{"formula": "tetrataenite (FeNi)", "xc": "SCAN", "net magnetic moment μ [μ_B/atom]": 1.77, "observed": "Fe0.5Ni0.5 (alloy, Fm-3m): saturation moment per atom = 1.69 μB (experimental value quoted from Swartzendruber et al.)"}
{"formula": "Fe2PtNi", "sg": "Pmmm", "xc": "WC", "net magnetic moment μ [μ_B/atom]": 1.63}